Computed values

| Compound | Space group | System | observed | Theory | Remark | εs |
|---|---|---|---|---|---|---|
| Fr2RbH3 | I4/mmm | -3% biaxial strain in the (100) plane, other dimensions held | - | DFT-PBEsol | - | 11 |
| zinc blende BeS | F-43m | at 4.5 GPa | - | DFT (LDA) | - | 7 |
| MgCdO2 | R3m | at 4 GPa | - | DFT (r2SCAN) | doubtful | 7 |
| Ba2GaSbO6 | Fm-3m | - | - | DFT (r2SCAN) | doubtful | 19 |
| BeCdZn2S4 | R3m | +3% biaxial strain in the (0001) plane | - | DFT-PBEsol | - | 10 |
| TaNbSb2O10 | Amm2 | - | - | DFT-PBEsol | - | 12 |
| Be3Zn3S2Se4 | Cm | - | - | DFT-PBEsol | - | 9 |
| Ag2Al2STeSe2 | C2 | +0.5% biaxial strain in the (001) plane | - | DFT-PBEsol | doubtful | 10 |
| Ba6BiSb2Br3 | C2/m | - | - | DFT (r2SCAN) | doubtful | 14 |
| LiTiPtTl | F-43m | - | - | DFT-PBEsol | - | 32 |
| chalcopyrite BeSiAs2 | - | - | - | DFT (r2SCAN) | - | 11 |
| Sr4PbTe5 | I4/m | - | - | DFT-PBEsol | - | 25 |
| Ba3V2O8 | R-3m | at 12 GPa | Ba3V2O8 (R-3m) at ambient pressure: static permittivity 13 (ceramic, at microwave frequency) | DFT (r2SCAN) | - | 13 |
| Li2CdI4 | P-42m | +2.4% biaxial strain in the (001) plane | - | DFT-PBEsol | - | 6 |
| Ge4S2SeTe | Cm | - | - | DFT (r2SCAN) | doubtful: it relaxed to a cell whose proportions differ from the given one's by over 8% | 37 |
| SrO2 | Cmcm | -1% uniaxial strain along [100] | - | DFT (r2SCAN) | - | 6 |
| Mg2CdZnO4 | I-42m | +2.4% biaxial strain in the (001) plane | - | DFT-PBEsol | - | 8 |
| antifluorite Li2O | - | +3% uniaxial strain along [001] | Li2O (Fm-3m): static permittivity 8.06 (by infrared reflectivity, on a single crystal) | BLYP | - | 8 |
| Sr3CaS4 | Pm-3m | - | - | DFT-PBEsol | - | 13 |
| CaMgAsO4F | C2/c | at 4 GPa | - | DFT-PBEsol | - | 11 |
| monoclinic ZrO2 | P21/c | - | static permittivity 25 (monoclinic) | DFT (r2SCAN) | - | 20 |
| Na2Ca2AsP | P-4m2 | - | - | DFT (r2SCAN) | - | 9 |
| Th4N4Cl3F | Cm | - | - | DFT-PBEsol | - | 12 |
| MgCdZn2Te4 | I-42m | - | - | DFT-PBEsol | doubtful | 11 |
| RbLi2ScAs2 | P-3m1 | - | - | DFT-PBEsol | doubtful | 28 |
| HfO2 | Pbca | - | HfO2 (phase not stated): static permittivity 21 (approximate value) | DFT (r2SCAN) | - | 18 |
| NaTlS | P3m1 | - | - | DFT-PBEsol | - | 12 |
| Zn3MoO6 | R3 | +2% biaxial strain in the (0001) plane, other dimensions held | - | DFT-PBEsol | - | 29 |
| Cd3Zn2S5 | R3m | - | - | DFT (r2SCAN) | - | 9 |
| Li2AcAlSe3S | Cm | - | - | DFT (r2SCAN) | - | 13 |
| MgZn4Se5 | I-4m2 | -3% biaxial strain in the (001) plane | - | DFT (r2SCAN) | - | 9 |
| SrTiO3 | R-3 | - | SrTiO3 (Pm-3m): static permittivity 300 (microwave) | r²SCAN+D3(BJ)-ATM | - | 16 |